Calculated properties

Hg2ZnTe3 in Immm
functional: PBEsol
E_f: -0.09 eV atom⁻¹

C8H18N2O4 in No. 12
functional: vdW-DF-C09
remark: doubtful: it includes the strain energy of another functional's geometry
E_f: -0.49 eV atom⁻¹

YAu2Al2 in No. 139
functional: PBEsol
E_f: -0.74 eV atom⁻¹

Li6MoO6 in No. 148
functional: MS-PBEl
E_f: -2.02 eV atom⁻¹

Ca3Ag3As2Sb in P-62m
functional: LAK
remark: doubtful: it includes the strain energy of another functional's geometry
E_f: -0.75 eV atom⁻¹

Li2MgZnN2 in R3m
functional: PET-OMat-S (machine-learned potential)
E_f: -0.51 eV atom⁻¹

MgSiB4 in No. 65
functional: HSE06
remark: doubtful: it includes the strain energy of another functional's geometry
E_f: 0.19 eV atom⁻¹

Hf2Ti2N in Cmmm
functional: r2SCAN
E_f: -0.82 eV atom⁻¹

MgHg2Zn2Se5 in No. 119
functional: PBEsol
E_f: -0.56 eV atom⁻¹

Pb2Sn2SeS3 in No. 139
functional: PBEsol
E_f: -0.49 eV atom⁻¹

cubic Laves phase ZrCo2
functional: r2SCAN
E_f: -0.16 eV atom⁻¹
experiment: formation enthalpy = -107 kJ/mol (298 K, direct synthesis calorimetry)

Fe6GaGe in No. 123
functional: r2SCAN
E_f: -0.11 eV atom⁻¹

Ca4V3O10 in No. 139
functional: r2SCAN
E_f: -3.06 eV atom⁻¹

Cs4Ag2AsP in No. 38
functional: vdW-DF-cx
remark: doubtful: it includes the strain energy of another functional's geometry
E_f: -0.38 eV atom⁻¹

TaW5Mo4 in P4/mmm
functional: LDA
remark: doubtful: it includes the strain energy of another functional's geometry
E_f: -0.02 eV atom⁻¹

MoIrCo5Al in No. 38
functional: AM05
remark: doubtful: it includes the strain energy of another functional's geometry
E_f: -0.12 eV atom⁻¹

IrSeBr in No. 59
functional: rVV10
E_f: -0.34 eV atom⁻¹

MgSiSbAs in No. 24
functional: PET-MAD-S 1.6 (machine-learned potential)
E_f: -0.24 eV atom⁻¹

CdTlSbS in No. 160
functional: BEEF-vdW
E_f: -0.14 eV atom⁻¹

HfZrRu2N4 in No. 156
functional: mBEEF
remark: doubtful: it includes the strain energy of another functional's geometry
E_f: -0.59 eV atom⁻¹

V8Ir in No. 139
functional: PBEsol
E_f: -0.23 eV atom⁻¹

PbHfS3 in No. 221
functional: RPA@r²SCAN
E_f: -1.15 eV atom⁻¹

AuCu2Al in No. 11
functional: PBEsol
E_f: -0.22 eV atom⁻¹

VSnO2 in No. 166
functional: r2SCAN
E_f: -1.88 eV atom⁻¹